Relaxed structures from a DFT study of interstitial W in LaAlO3 (R-3c)

They can include metastable forms and reference structures, such as a clean host or a free molecule. Learned potentials proposed many of the starting structures, and made any amorphous part.

A periodic cell (Al16La16O48W, charge +3, net moment 1 μB), relaxed in DD-RSH-CAM with forces of up to 0.14 eV/Å left:
81
Lattice="-5.3688 3.0997 8.7405 -5.3688 -3.0997 -8.7405 0 -6.1993 8.7405" pbc="T T T"
La -5.331 -3.127 -5.407
O -5.261 -4.572 -3.323
O -4.099 -2.101 -3.308
O -6.757 -2.32 -3.147
Al -5.368 -3.101 -2.209
La -2.379 -1.361 -1.386
O -3.83 -3.724 -1.26
La -5.374 -6.203 -1.098
O -6.666 -4.06 -1.075
La -8.126 -1.559 -1.103
O -5.306 -1.723 -0.87
W -4.084 -2.626 0.411
O -2.212 -2.936 0.85
O -3.854 -0.689 0.907
O -5.152 -7.561 0.951
O -4.031 -4.722 0.993
O -8.229 -3.027 0.971
O -9.375 -0.688 1.097
O -6.864 -5.621 1.156
O -6.681 -0.737 1.236
O -1.245 -0.508 1.27
La -6.131 -3.487 1.602
Al -8.159 -1.463 2.222
Al -2.515 -1.436 2.217
Al -5.48 -6.345 2.273
O -4.031 -2.497 2.593
O -3.956 -6.833 3.15
O -6.68 -7.261 3.244
La -2.687 -4.607 3.196
O -9.468 -2.385 3.206
O -1.382 -2.309 3.332
O -8.2 -0.015 3.347
La -5.377 -0.02 3.264
La -8.307 -4.755 3.403
O -2.861 -0.108 3.409
O -5.622 -4.798 3.456
O -6.844 -2.321 3.453
Al -0.031 -3.078 4.384
Al -2.7 1.503 4.389
Al -5.47 -3.154 4.51
O -5.144 -1.504 5.232
O -7.964 -6.132 5.345
O -2.511 -6.117 5.322
O -3.963 -3.833 5.283
O -9.385 -3.877 5.439
La -8.064 -1.545 5.446
O -6.706 0.72 5.424
La -5.397 -6.215 5.468
La -2.644 -1.551 5.504
O -4.049 0.928 5.536
O -1.31 -3.734 5.563
O -6.685 -3.764 5.687
Al -2.682 -4.614 6.475
Al -5.319 -0.069 6.493
Al -8.067 -4.674 6.588
O -4.085 -5.501 7.426
O -9.407 -5.574 7.524
O -6.598 -1.061 7.456
O -3.989 -0.823 7.545
O -6.744 -5.556 7.658
O -1.325 -5.392 7.654
La -5.331 -3.169 7.671
O -2.825 -3.189 7.673
O -5.401 1.461 7.744
O -8.23 -3.208 7.772
Al -7.883 -1.64 8.628
Al -5.371 -6.194 8.72
Al -2.792 -1.641 8.657
Al -10.691 -6.139 8.766
O -5.262 -4.648 9.73
La -8.016 -4.716 9.831
La -2.702 -4.666 9.8
O -6.765 -2.408 9.832
O -4.109 -2.253 9.84
La -5.282 -0.003 9.812
Al -5.403 -3.144 10.893
O -6.674 -4.045 11.913
O -4.008 -3.868 11.988
O -5.472 -1.612 12.079
Al -8.056 -4.609 13.03
La -5.342 -3.094 14.167

A periodic cell (Al16La16O48W, charge +2, net moment 2 μB), relaxed in DD-RSH-CAM:
81
Lattice="-5.3688 3.0997 8.7405 -5.3688 -3.0997 -8.7405 0 -6.1993 8.7405" pbc="T T T"
La -5.357 -3.102 -5.47
Al -8.036 -1.572 -4.376
O -5.28 -4.595 -3.36
O -4.085 -2.178 -3.284
O -6.791 -2.367 -3.216
Al -5.432 -3.137 -2.29
La -2.185 -1.231 -1.514
O -3.956 -3.889 -1.19
La -5.371 -6.19 -1.083
O -6.653 -4.029 -1.094
La -8.072 -1.561 -1.09
O -5.498 -1.576 -1.064
W -4.027 -2.326 -0.001
O -5.277 -7.693 1.013
O -8.126 -3.047 1.026
O -4.114 -5.303 1.116
O -2.557 -3.077 1.061
O -6.789 -0.638 1.11
O -1.401 -0.624 1.091
O -6.862 -5.539 1.186
O -9.475 -0.781 1.177
O -4.099 -0.763 1.187
La -5.87 -3.422 1.512
Al -5.365 -6.285 2.21
Al -8.122 -1.503 2.208
Al -2.622 -1.516 2.287
O -3.953 -6.94 3.205
O -1.264 -2.285 3.213
O -6.629 -7.169 3.27
La -2.699 -4.645 3.263
O -9.359 -2.458 3.275
O -3.969 -2.475 3.28
O -6.726 -2.247 3.34
O -8.173 -0.041 3.333
La -5.384 -0.009 3.293
O -5.494 -4.756 3.429
La -8.175 -4.697 3.36
O -2.774 -0.057 3.357
Al -0.018 -3.08 4.373
Al -5.362 -3.097 4.459
O -2.56 -6.096 5.308
O -7.976 -6.139 5.377
La -8.039 -1.544 5.446
O -5.251 -1.512 5.404
O -6.698 0.695 5.398
La -5.356 -6.207 5.474
O -9.467 -3.923 5.517
O -4.101 -3.912 5.532
O -6.779 -3.718 5.521
O -1.426 -3.682 5.467
La -2.698 -1.548 5.467
O -4.064 0.906 5.463
Al -2.689 -4.566 6.528
Al -5.3 -0.05 6.53
Al -8.037 -4.642 6.576
O -9.284 -5.562 7.65
O -3.941 -5.548 7.621
O -6.633 -5.38 7.578
O -1.193 -5.313 7.551
La -5.359 -3.094 7.639
O -6.634 -0.915 7.627
O -3.948 -0.771 7.561
O -8.146 -3.164 7.728
O -2.777 -3.159 7.724
O -5.297 1.494 7.711
Al -5.425 -6.086 8.733
Al -7.998 -1.667 8.745
Al -2.755 -1.593 8.706
Al -10.668 -6.159 8.772
O -5.277 -4.588 9.75
La -8.064 -4.657 9.839
La -2.683 -4.662 9.821
O -4.138 -2.19 9.828
La -5.351 0.008 9.827
O -6.79 -2.372 9.9
Al -5.386 -3.11 10.902
O -6.645 -4.034 11.957
O -3.955 -3.828 11.961
O -5.447 -1.613 12.101
Al -8.061 -4.655 13.019
La -5.247 -3.055 14.118

A periodic cell (Al16La16O48W, charge +1, net moment 3 μB), relaxed in DD-RSH-CAM:
81
Lattice="-5.3688 3.0997 8.7405 -5.3688 -3.0997 -8.7405 0 -6.1993 8.7405" pbc="T T T"
La -5.371 -3.112 -5.458
Al -8.033 -1.576 -4.377
O -5.297 -4.588 -3.365
O -4.079 -2.175 -3.287
O -6.791 -2.382 -3.224
Al -5.41 -3.123 -2.252
La -2.199 -1.244 -1.501
O -3.957 -3.959 -1.229
La -5.361 -6.176 -1.077
O -6.656 -4.026 -1.083
La -8.056 -1.563 -1.092
O -5.549 -1.532 -1.116
W -4.027 -2.326 -0.001
O -5.279 -7.693 1.013
O -8.128 -3.045 1.026
O -4.122 -5.31 1.119
O -2.505 -3.121 1.113
O -6.8 -0.644 1.111
O -1.399 -0.626 1.079
O -6.867 -5.537 1.191
O -9.482 -0.785 1.182
O -4.098 -0.693 1.226
La -5.856 -3.409 1.499
Al -5.368 -6.284 2.211
Al -8.126 -1.503 2.21
Al -2.644 -1.529 2.249
O -3.95 -6.937 3.203
La -2.701 -4.638 3.248
O -1.264 -2.271 3.22
O -6.625 -7.17 3.274
O -9.357 -2.461 3.281
O -3.975 -2.477 3.284
O -6.725 -2.244 3.339
O -8.176 -0.042 3.335
La -5.374 -0.018 3.281
O -5.493 -4.755 3.43
La -8.166 -4.693 3.353
O -2.757 -0.065 3.362
Al -0.022 -3.076 4.374
Al -5.365 -3.097 4.459
O -2.561 -6.097 5.308
O -7.973 -6.139 5.377
O -5.248 -1.511 5.403
O -6.698 0.692 5.398
La -5.354 -6.214 5.49
O -9.473 -3.922 5.526
O -4.105 -3.915 5.534
O -6.785 -3.713 5.518
O -1.429 -3.682 5.463
La -8.049 -1.534 5.456
La -2.683 -1.541 5.455
O -4.066 0.908 5.456
Al -2.687 -4.567 6.527
Al -5.297 -0.049 6.528
Al -8.035 -4.64 6.58
O -1.187 -5.314 7.546
O -3.932 -5.543 7.618
O -6.628 -5.362 7.585
La -5.37 -3.105 7.649
O -6.623 -0.909 7.626
O -3.941 -0.768 7.556
O -9.278 -5.565 7.655
O -8.132 -3.171 7.74
O -2.775 -3.159 7.725
O -5.295 1.493 7.711
Al -5.407 -6.123 8.734
Al -8.016 -1.629 8.744
Al -2.756 -1.593 8.708
Al -10.667 -6.159 8.771
O -5.291 -4.581 9.738
La -2.694 -4.675 9.814
La -8.052 -4.648 9.829
O -4.146 -2.187 9.823
La -5.367 0.011 9.829
O -6.795 -2.389 9.893
Al -5.388 -3.112 10.897
O -6.639 -4.038 11.96
O -3.95 -3.83 11.952
O -5.451 -1.613 12.1
Al -8.059 -4.655 13.019
La -5.256 -3.059 14.124

A periodic cell (Al16La16O48W), relaxed in DD-RSH-CAM with forces of up to 0.10 eV/Å left:
81
Lattice="-5.3688 3.0997 8.7405 -5.3688 -3.0997 -8.7405 0 -6.1993 8.7405" pbc="T T T"
La -5.359 -3.103 -5.468
Al -8.04 -1.563 -4.377
O -5.306 -4.6 -3.365
O -4.099 -2.203 -3.319
O -6.799 -2.38 -3.23
Al -5.423 -3.13 -2.272
La -2.3 -1.31 -1.424
O -3.968 -3.976 -1.235
La -5.368 -6.174 -1.07
O -6.671 -4.019 -1.11
La -8.053 -1.567 -1.086
O -5.541 -1.516 -1.146
W -4.027 -2.326 -0.002
O -5.287 -7.705 1.023
O -8.127 -3.041 1.018
O -4.094 -5.357 1.108
O -2.514 -3.137 1.143
O -6.798 -0.64 1.097
O -1.383 -0.633 1.106
O -6.848 -5.54 1.171
O -9.476 -0.784 1.18
O -4.086 -0.676 1.232
La -5.755 -3.344 1.42
Al -5.366 -6.268 2.204
Al -8.11 -1.514 2.203
Al -2.632 -1.522 2.269
O -3.95 -6.948 3.2
O -1.256 -2.272 3.226
O -6.623 -7.151 3.278
La -8.118 -4.675 3.322
La -2.708 -4.64 3.251
O -9.346 -2.459 3.285
O -3.955 -2.449 3.316
O -6.713 -2.229 3.34
O -8.164 -0.034 3.316
La -5.379 -0.022 3.284
O -5.455 -4.75 3.423
O -2.748 -0.052 3.362
Al -5.365 -3.095 4.443
Al -0.014 -3.089 4.374
O -2.6 -6.102 5.315
O -7.976 -6.141 5.38
O -5.259 -1.518 5.422
O -6.71 0.677 5.398
La -5.346 -6.213 5.486
O -9.48 -3.926 5.53
O -4.105 -3.904 5.537
O -6.787 -3.727 5.498
O -1.432 -3.701 5.459
La -8.044 -1.529 5.454
La -2.694 -1.549 5.465
O -4.077 0.906 5.453
Al -2.689 -4.584 6.534
Al -5.313 -0.038 6.535
Al -8.044 -4.645 6.568
O -3.96 -5.496 7.629
O -6.638 -5.359 7.584
O -1.206 -5.311 7.566
La -5.357 -3.103 7.643
O -6.625 -0.913 7.641
O -3.947 -0.768 7.558
O -9.287 -5.56 7.658
O -8.12 -3.171 7.725
O -2.767 -3.147 7.715
O -5.295 1.489 7.719
Al -5.413 -6.104 8.731
Al -8.011 -1.649 8.747
Al -2.741 -1.581 8.715
Al -10.681 -6.171 8.764
La -2.688 -4.676 9.808
La -8.065 -4.649 9.837
O -5.303 -4.581 9.753
O -4.137 -2.191 9.82
La -5.369 0.013 9.824
O -6.785 -2.393 9.894
Al -5.379 -3.107 10.909
O -3.944 -3.826 11.948
O -6.637 -4.024 11.979
O -5.448 -1.611 12.099
Al -8.058 -4.656 13.035
La -5.305 -3.078 14.155

A periodic cell (Al16La16O48W, charge -1, net moment 1 μB), relaxed in DD-RSH-CAM with forces of up to 0.16 eV/Å left:
81
Lattice="-5.3688 3.0997 8.7405 -5.3688 -3.0997 -8.7405 0 -6.1993 8.7405" pbc="T T T"
La -5.376 -3.11 -5.457
Al -8.038 -1.566 -4.378
O -5.321 -4.594 -3.371
O -4.095 -2.209 -3.323
O -6.798 -2.391 -3.237
Al -5.398 -3.116 -2.232
La -2.319 -1.323 -1.409
O -3.969 -4.041 -1.271
O -5.586 -1.476 -1.191
La -5.359 -6.163 -1.069
O -6.676 -4.015 -1.106
La -8.043 -1.568 -1.084
W -4.026 -2.325 -0.002
O -5.292 -7.706 1.022
O -8.131 -3.042 1.021
O -4.094 -5.37 1.109
O -6.802 -0.646 1.098
O -1.379 -0.637 1.103
O -6.85 -5.542 1.172
O -2.468 -3.176 1.188
O -9.479 -0.786 1.182
O -4.085 -0.611 1.268
La -5.735 -3.33 1.406
Al -5.365 -6.267 2.203
Al -8.11 -1.513 2.202
Al -2.656 -1.536 2.229
O -3.949 -6.95 3.199
La -2.71 -4.635 3.242
O -1.256 -2.261 3.234
O -6.622 -7.145 3.281
La -8.101 -4.667 3.313
O -9.345 -2.459 3.288
O -3.959 -2.443 3.32
O -6.714 -2.227 3.342
O -8.164 -0.034 3.315
La -5.373 -0.026 3.277
O -5.45 -4.75 3.423
O -2.733 -0.058 3.368
Al -5.364 -3.094 4.442
Al -0.016 -3.086 4.375
O -2.605 -6.102 5.315
O -7.977 -6.142 5.381
O -5.26 -1.519 5.422
O -6.709 0.674 5.395
O -4.078 0.906 5.449
La -5.344 -6.217 5.494
O -9.482 -3.924 5.534
O -4.106 -3.902 5.539
O -6.788 -3.731 5.494
O -1.432 -3.707 5.457
La -8.05 -1.527 5.461
La -2.678 -1.542 5.454
Al -2.69 -4.584 6.535
Al -5.313 -0.04 6.535
Al -8.043 -4.644 6.571
O -3.96 -5.482 7.629
O -6.637 -5.345 7.592
O -1.205 -5.31 7.566
O -6.621 -0.907 7.639
O -3.944 -0.767 7.555
O -9.287 -5.56 7.659
O -8.105 -3.177 7.734
La -5.372 -3.111 7.653
O -2.763 -3.146 7.715
O -5.292 1.489 7.717
Al -5.393 -6.143 8.732
Al -8.03 -1.609 8.746
Al -2.74 -1.579 8.714
Al -10.683 -6.172 8.764
O -5.318 -4.575 9.744
La -2.695 -4.688 9.807
La -8.052 -4.641 9.825
O -4.136 -2.192 9.819
La -5.38 0.015 9.822
O -6.786 -2.407 9.886
Al -5.381 -3.108 10.906
O -3.941 -3.828 11.944
O -6.635 -4.022 11.984
O -5.446 -1.61 12.097
Al -8.06 -4.658 13.036
La -5.323 -3.085 14.165

A periodic cell (Al16La16O48W, charge -2), relaxed in DD-RSH-CAM:
81
Lattice="-5.3688 3.0997 8.7405 -5.3688 -3.0997 -8.7405 0 -6.1993 8.7405" pbc="T T T"
La -5.397 -3.122 -5.442
Al -8.037 -1.568 -4.377
O -5.328 -4.592 -3.371
O -4.094 -2.21 -3.327
O -6.795 -2.4 -3.242
Al -5.362 -3.098 -2.176
La -2.334 -1.336 -1.399
O -3.959 -4.111 -1.305
O -5.631 -1.432 -1.227
La -5.353 -6.16 -1.071
O -6.678 -4.014 -1.104
La -8.04 -1.568 -1.084
W -4.026 -2.325 -0.002
O -5.296 -7.71 1.024
O -8.131 -3.043 1.023
O -4.094 -5.386 1.111
O -6.809 -0.646 1.1
O -1.377 -0.638 1.101
O -6.846 -5.54 1.171
O -2.424 -3.221 1.224
O -9.482 -0.789 1.183
O -4.094 -0.54 1.302
La -5.72 -3.317 1.396
Al -5.364 -6.27 2.202
Al -2.692 -1.555 2.174
Al -8.11 -1.511 2.2
O -3.95 -6.951 3.201
La -2.707 -4.634 3.239
O -1.26 -2.253 3.239
O -6.624 -7.139 3.284
La -8.087 -4.662 3.303
O -9.343 -2.461 3.289
O -3.961 -2.441 3.324
O -6.714 -2.226 3.342
O -8.166 -0.034 3.315
La -5.371 -0.025 3.275
O -5.445 -4.748 3.42
O -2.725 -0.059 3.368
Al -5.36 -3.092 4.441
Al -0.018 -3.084 4.374
O -2.609 -6.103 5.317
O -7.975 -6.144 5.385
O -5.257 -1.519 5.423
La -2.657 -1.532 5.438
O -6.71 0.673 5.395
O -4.08 0.907 5.448
La -5.348 -6.216 5.498
O -9.481 -3.926 5.533
O -4.104 -3.901 5.536
O -6.788 -3.734 5.486
O -1.429 -3.713 5.455
La -8.052 -1.528 5.463
Al -2.691 -4.581 6.535
Al -5.313 -0.042 6.537
Al -8.041 -4.644 6.574
O -3.961 -5.466 7.626
O -6.639 -5.33 7.601
O -1.209 -5.312 7.567
O -6.614 -0.907 7.638
O -3.941 -0.763 7.554
O -9.292 -5.56 7.658
O -8.094 -3.185 7.737
La -5.387 -3.122 7.666
O -2.759 -3.142 7.714
O -5.292 1.49 7.714
Al -5.37 -6.183 8.734
Al -8.053 -1.569 8.744
Al -2.737 -1.577 8.712
Al -10.686 -6.175 8.766
O -5.329 -4.567 9.74
La -2.702 -4.691 9.808
La -8.036 -4.631 9.811
O -4.133 -2.19 9.819
La -5.384 0.017 9.822
O -6.785 -2.422 9.877
Al -5.382 -3.108 10.904
O -3.942 -3.826 11.945
O -6.635 -4.018 11.991
O -5.449 -1.608 12.093
Al -8.063 -4.66 13.036
La -5.336 -3.091 14.175

A periodic cell (Al16La16O48W, charge +4), relaxed in DD-RSH-CAM:
81
Lattice="-5.3688 3.0997 8.7405 -5.3688 -3.0997 -8.7405 0 -6.1993 8.7405" pbc="T T T"
La -5.357 -3.132 -5.471
O -5.215 -4.552 -3.34
O -4.064 -2.176 -3.268
O -6.777 -2.455 -3.209
Al -5.403 -3.024 -2.189
Al -4.192 -5.256 -2.146
O -3.945 -3.824 -1.219
O -6.622 -4.129 -1.09
La -8.007 -1.65 -1.083
La -2.67 -1.579 -1.079
O -5.443 -1.695 -0.97
La -5.825 -6.551 -0.712
Al -5.35 -0.087 0.001
Al -2.66 -4.651 0.07
O -7.932 -3.116 1.03
O -2.573 -3.09 1.002
O -5.276 -7.829 1.105
La -5.366 -3.149 1.106
O -9.44 -0.889 1.133
O -6.771 -0.677 1.101
O -6.833 -5.572 1.212
O -4.142 -5.277 1.156
O -4.078 -0.861 1.174
O -1.401 -0.72 1.154
Al -8.044 -1.613 2.13
Al -2.663 -1.632 2.202
Al -5.365 -6.232 2.279
O -3.933 -6.942 3.218
La -8.064 -4.736 3.209
O -6.595 -2.301 3.222
O -1.254 -2.327 3.244
La -5.261 0.007 3.198
O -6.622 -7.205 3.289
La -2.672 -4.694 3.277
O -3.915 -2.565 3.253
O -9.291 -2.522 3.277
O -8.105 -0.03 3.285
O -5.52 -4.751 3.418
O -2.781 -0.113 3.363
Al -5.277 -3.153 4.334
Al -0.047 -3.144 4.326
Al -2.693 -7.714 4.36
Al -2.652 1.475 4.397
La -7.603 -1.338 5.138
O -5.245 -1.502 5.336
O -7.845 -6.273 5.409
O -2.574 -6.155 5.369
La -5.335 -6.267 5.467
O -6.836 -3.697 5.53
O -1.456 -3.74 5.526
La -2.67 -1.595 5.479
O -6.709 0.775 5.493
O -4.06 0.9 5.522
O -4.154 -3.953 5.568
O -9.616 -3.673 5.688
Al -2.754 -4.726 6.536
W -8.078 -4.662 6.575
Al -5.294 -0.026 6.597
O -3.959 -5.663 7.628
O -9.362 -5.583 7.632
O -6.579 -5.562 7.554
O -1.315 -5.537 7.635
O -6.63 -0.997 7.593
O -3.937 -0.821 7.594
La -5.279 -3.128 7.726
O -8.453 -3.001 7.69
O -2.815 -3.266 7.806
O -5.435 1.422 7.754
Al -2.711 -1.578 8.771
Al -5.39 2.938 8.808
O -5.271 -4.65 9.77
La -2.77 -4.807 9.949
La -8.023 -4.711 9.941
O -6.802 -2.449 9.866
O -4.125 -2.198 9.874
La -5.362 -0.031 9.851
Al -5.372 -3.131 10.937
O -6.632 -4.036 11.997
O -3.952 -3.891 11.977
O -5.432 -1.66 12.156
La -5.436 -3.22 14.163

A periodic cell (Al16La16O48W, charge +4, net moment 2 μB), relaxed in DD-RSH-CAM:
81
Lattice="-5.3688 3.0997 8.7405 -5.3688 -3.0997 -8.7405 0 -6.1993 8.7405" pbc="T T T"
La -5.36 -3.134 -5.468
O -5.223 -4.571 -3.319
O -4.077 -2.178 -3.261
O -6.79 -2.425 -3.197
Al -5.417 -3.023 -2.181
Al -4.167 -5.266 -2.15
O -3.959 -3.841 -1.207
O -6.63 -4.123 -1.09
La -8.036 -1.669 -1.06
La -2.672 -1.582 -1.079
O -5.471 -1.672 -0.979
La -5.822 -6.556 -0.718
Al -5.357 -0.079 0.007
O -7.936 -3.114 1.029
O -2.575 -3.092 1.003
O -5.298 -7.823 1.117
O -4.13 -5.3 1.14
La -5.36 -3.157 1.107
O -6.791 -0.664 1.088
O -6.827 -5.568 1.205
O -9.462 -0.904 1.159
O -4.086 -0.867 1.17
O -1.409 -0.72 1.158
Al -8.046 -1.61 2.133
Al -2.666 -1.632 2.204
Al -5.363 -6.239 2.272
O -3.937 -6.95 3.228
La -8.044 -4.72 3.206
O -6.578 -2.284 3.192
O -1.25 -2.328 3.248
La -5.263 0.016 3.198
O -6.622 -7.195 3.3
La -2.669 -4.703 3.281
O -3.909 -2.567 3.252
O -9.28 -2.526 3.288
O -8.107 -0.034 3.291
O -5.489 -4.752 3.391
O -2.78 -0.114 3.371
Al -5.277 -3.163 4.336
Al -2.689 -7.727 4.366
Al -2.661 1.482 4.395
La -7.577 -1.369 5.13
O -5.221 -1.482 5.326
O -7.896 -6.213 5.364
O -2.581 -6.166 5.376
La -5.319 -6.262 5.451
O -4.116 -3.951 5.549
O -1.427 -3.755 5.537
O -6.757 -3.67 5.478
La -2.67 -1.603 5.475
O -6.714 0.768 5.497
O -4.064 0.922 5.533
O -9.578 -3.68 5.664
Al -2.75 -4.73 6.54
W -8.068 -4.67 6.574
Al -5.3 -0.024 6.596
O -3.981 -5.66 7.617
O -6.601 -5.476 7.59
O -6.63 -1.007 7.589
O -3.936 -0.814 7.593
O -9.411 -5.624 7.664
O -1.344 -5.533 7.651
La -5.283 -3.125 7.7
O -8.411 -3.005 7.682
O -2.813 -3.263 7.8
O -5.459 1.405 7.769
Al -8.019 -1.554 8.816
Al -2.712 -1.582 8.769
Al -5.389 2.937 8.808
O -5.266 -4.653 9.771
La -2.772 -4.803 9.947
La -8.042 -4.723 9.944
O -6.797 -2.45 9.868
O -4.121 -2.199 9.873
La -5.367 -0.042 9.855
Al -5.369 -3.135 10.937
O -6.634 -4.037 11.999
O -3.949 -3.896 11.971
O -5.425 -1.662 12.157
Al -5.41 -0.05 13.062
La -5.433 -3.217 14.189

A periodic cell (Al16La16O48W, net moment 2 μB), relaxed in DD-RSH-CAM:
81
Lattice="-5.3688 3.0997 8.7405 -5.3688 -3.0997 -8.7405 0 -6.1993 8.7405" pbc="T T T"
La -5.372 -3.111 -5.452
O -5.295 -4.6 -3.343
O -4.099 -2.193 -3.321
O -6.808 -2.412 -3.239
Al -5.408 -3.107 -2.239
La -2.258 -1.275 -1.451
O -3.945 -3.965 -1.236
O -5.584 -1.475 -1.186
La -5.359 -6.169 -1.08
O -6.656 -4.015 -1.08
La -8.046 -1.567 -1.085
W -4.028 -2.327 0
O -5.297 -7.703 1.018
O -8.137 -3.047 1.029
O -4.118 -5.346 1.102
O -6.814 -0.647 1.088
O -1.399 -0.636 1.077
O -6.863 -5.536 1.193
O -2.471 -3.178 1.183
O -9.493 -0.79 1.194
O -4.11 -0.688 1.233
La -5.794 -3.378 1.448
Al -5.366 -6.278 2.208
Al -8.119 -1.51 2.205
Al -2.646 -1.546 2.236
O -3.938 -6.944 3.187
La -2.71 -4.635 3.243
O -1.246 -2.24 3.236
O -6.616 -7.158 3.286
La -8.128 -4.679 3.337
O -9.338 -2.459 3.302
O -3.956 -2.458 3.319
O -6.706 -2.229 3.328
O -2.759 -0.053 3.34
O -8.16 -0.037 3.322
La -5.374 -0.019 3.276
O -5.462 -4.753 3.427
Al -0.018 -3.079 4.377
Al -2.667 1.526 4.361
Al -5.364 -3.096 4.45
O -2.592 -6.098 5.309
O -7.972 -6.149 5.392
O -5.263 -1.516 5.415
La -2.681 -1.544 5.45
O -6.717 0.676 5.409
O -4.084 0.905 5.435
La -5.345 -6.214 5.495
O -9.488 -3.943 5.527
O -4.116 -3.908 5.55
O -6.801 -3.72 5.49
O -1.438 -3.695 5.451
La -8.05 -1.532 5.461
Al -2.689 -4.574 6.53
Al -5.305 -0.043 6.533
Al -8.04 -4.64 6.577
O -1.19 -5.315 7.544
O -3.93 -0.762 7.544
O -3.936 -5.508 7.635
O -6.626 -5.32 7.591
O -6.608 -0.907 7.65
O -9.274 -5.558 7.672
O -8.132 -3.157 7.72
La -5.369 -3.106 7.657
O -2.757 -3.149 7.719
O -5.285 1.494 7.709
Al -5.407 -6.134 8.722
Al -2.749 -1.584 8.711
Al -10.675 -6.169 8.767
Al -8.016 -1.618 8.756
La -2.697 -4.682 9.816
La -8.053 -4.649 9.821
O -5.291 -4.595 9.758
O -4.149 -2.192 9.807
La -5.379 0.017 9.821
O -6.797 -2.432 9.887
Al -5.383 -3.113 10.901
O -6.623 -4.031 11.988
O -3.936 -3.808 11.951
O -5.451 -1.603 12.086
Al -8.059 -4.656 13.028
La -5.293 -3.075 14.142

A periodic cell (Al16La16O48W, charge +1, net moment 1 μB), relaxed in DD-RSH-CAM:
81
Lattice="-5.3688 3.0997 8.7405 -5.3688 -3.0997 -8.7405 0 -6.1993 8.7405" pbc="T T T"
La -5.361 -3.106 -5.473
Al -8.035 -1.567 -4.373
O -5.312 -4.585 -3.393
O -4.083 -2.188 -3.287
O -6.781 -2.344 -3.202
Al -5.417 -3.148 -2.278
La -2.242 -1.266 -1.474
O -3.973 -3.984 -1.229
La -5.368 -6.183 -1.073
O -6.67 -4.032 -1.113
La -8.063 -1.56 -1.09
O -5.501 -1.568 -1.066
W -4.027 -2.326 -0.002
O -5.275 -7.694 1.013
O -8.115 -3.037 1.013
O -4.099 -5.327 1.123
O -2.553 -3.084 1.063
O -6.786 -0.633 1.12
O -1.385 -0.62 1.11
O -6.852 -5.539 1.176
O -9.467 -0.777 1.174
O -4.082 -0.669 1.226
La -5.81 -3.387 1.47
Al -5.366 -6.278 2.207
Al -8.116 -1.508 2.207
Al -2.637 -1.505 2.275
O -3.959 -6.948 3.21
O -1.273 -2.308 3.199
O -6.629 -7.163 3.269
La -8.153 -4.689 3.339
La -2.699 -4.641 3.258
O -9.362 -2.465 3.265
O -3.971 -2.464 3.284
O -6.728 -2.247 3.344
O -8.173 -0.044 3.335
La -5.378 -0.019 3.286
O -5.48 -4.752 3.425
O -2.742 -0.067 3.39
Al -0.019 -3.085 4.37
Al -5.365 -3.095 4.45
O -2.575 -6.099 5.313
O -7.985 -6.128 5.361
O -5.25 -1.509 5.403
O -6.695 0.694 5.393
La -5.356 -6.211 5.479
O -9.468 -3.903 5.532
O -4.096 -3.904 5.527
O -6.773 -3.721 5.523
O -1.426 -3.688 5.468
La -8.045 -1.533 5.451
La -2.693 -1.547 5.469
O -4.061 0.911 5.473
Al -2.688 -4.574 6.531
Al -5.308 -0.044 6.531
Al -8.037 -4.647 6.572
O -9.29 -5.57 7.642
O -3.955 -5.525 7.615
O -6.637 -5.407 7.571
O -1.202 -5.312 7.562
La -5.362 -3.101 7.636
O -6.637 -0.92 7.618
O -3.956 -0.776 7.564
O -2.779 -3.157 7.725
O -5.307 1.484 7.725
O -8.114 -3.195 7.75
Al -5.41 -6.091 8.745
Al -8.014 -1.662 8.732
Al -2.749 -1.589 8.71
Al -10.675 -6.163 8.768
O -5.31 -4.557 9.727
La -8.061 -4.652 9.842
La -2.688 -4.668 9.81
O -4.133 -2.181 9.837
La -5.36 0.009 9.827
O -6.786 -2.345 9.907
Al -5.386 -3.105 10.905
O -3.956 -3.849 11.947
O -6.651 -4.031 11.954
O -5.439 -1.624 12.117
Al -8.058 -4.657 13.028
La -5.271 -3.064 14.14
